Simulation summary

1. (001) Ca3Ag2F8 surface (No. 10), film thickness 9.6 Å: HSE06 hybrid DFT surface formation energy 0.25 J/m^2
2. CuPdBiSe3 (No. 19): r2SCAN meta-GGA lattice parameter along the a axis 5.117 Å, unit-cell edge length b 8.052 Å, c 13.46 Å, density ρ 7.377 g cm⁻³, mean nearest-neighbour distance 2.461 Å, shortest nearest-neighbor distance 2.374 Å; vs expt.: a = 5.005, b = 7.992, c = 13.597 Å (diffraction, on the paper's own axes)
3. (110) MgScCu2 surface (No. 225), film thickness 8.9 Å: HSE06 hybrid DFT work function φ 3.55 eV
4. MgCd2ZnSe4 (No. 156), bismuth-on-selenium substitution (Bi_{Se}) (next to 3 Mg and 1 Zn), 1 in every 16 substituted: DFT (PBEsol) (remark: doubtful: the moment doesn't fit the electron count, so bands are partly filled on this k-mesh) total magnetization of the cell 0.778 μB, maximum spin magnetic moment on a single atom 0.258 μB
5. ZrW2MoS8 (No. 8), neutral tungsten vacancy (V_{W}), supercell size: 24 atoms: rVV10 (remark: doubtful: it relaxed to a cell whose proportions differ from the given one's by over 8%) mean density of states in a window of roughly ±0.4 eV centred on EF 0.479 states/eV per atom
6. MoAl12 (Im-3), Co substituting for Al, 4.17% Co: DFT (PBEsol) mean density of states in a window of roughly ±0.4 eV centred on EF 0.488 states/eV per atom
7. (10-10) rhombohedral nickel subselenide surface (No. 155), film thickness 8.6 Å: HSE06 hybrid DFT mean density of states in a window of roughly ±0.2 eV centred on EF 0.283 states/eV per atom
8. (110) Sr4O3F2 surface (No. 12), film thickness 10.2 Å: DFT (PBEsol) electron affinity (EA) 1.55 eV
9. CoNi3Ge2Si2 (No. 38), platinum-on-cobalt substitution (Pt_{Co}), 1 in every 4 substituted: r²SCAN+rVV10 substitution energy -0.43 eV
10. Mg4Rh2PtAu (No. 166): r²SCAN+SOC mean density of states in a window of roughly ±0.2 eV centred on EF 0.153 states/eV per atom
11. Hf5MoRu4 (P4/mmm), (101) surface, 12.6 Å film: DFT (PBEsol) work function φ 3.81 eV
12. (001) Ti2Rh3 surface (No. 139), film thickness 14.9 Å: r2SCAN meta-GGA mean density of states in a window of roughly ±0.2 eV centred on EF 0.632 states/eV per atom
13. (110) MnCoPtGa surface (No. 216), film thickness 6.3 Å: DFT-LDA magnetic moment 1.12 μB per atom
14. (001) TaPd3 surface (No. 11), film thickness 9.0 Å: EAM (force field) surface formation energy 1.39 J/m^2
15. MgCd2SeTe2 (No. 156): r2SCAN meta-GGA calculated largest spacing between adjacent energy levels near the Fermi level 1.032 eV, calculated energy gap between occupied and unoccupied states 1.032 eV
16. TaCo3 (I4/mmm): DFT (PBEsol) mean density of states in a window of roughly ±0.2 eV centred on EF 1.232 states/eV per atom
17. ZnHfN2 (I-42d), C substituting for N, 1 in 16: HSE06 hybrid DFT (remark: doubtful: it includes the strain energy of another functional's geometry) substitution energy 4.24 eV
18. Hf6NbC4N3 (No. 8), neutral carbon vacancy (V_{C}) (site 3 of 4), relative to the pure elements, supercell of 42 atoms: r2SCAN meta-GGA formation energy E_f 1.67 eV
19. CaHfIr (No. 129), tantalum-on-hafnium substitution (Ta_{Hf}), 1 in every 8 substituted: r²SCAN+SOC mean density of states in a window of roughly ±0.4 eV centred on EF 0.842 states/eV per atom
20. ScTiMn4 (No. 216), tantalum-on-scandium substitution (Ta_{Sc}), 1 in every 4 substituted: MACE-MPA-0 (machine-learned potential) substitution energy -0.27 eV
21. Ga4NP3 (P3m1): r2SCAN meta-GGA atomic volume 18.0 Å³/atom
22. ZrTaIr2Si2 (No. 11), germanium-on-silicon substitution (Ge_{Si}) (9-fold site), 1 in every 8 substituted: HSE06 hybrid DFT substitution energy 0.90 eV
23. SrPd2Ga3 (No. 191), neutral gallium vacancy (V_{Ga}), relative to the pure elements, supercell of 36 atoms: DFT (PBEsol) formation energy E_f 1.43 eV
24. HfFe4Ni (F-43m): r2SCAN meta-GGA formation enthalpy -0.05 eV/atom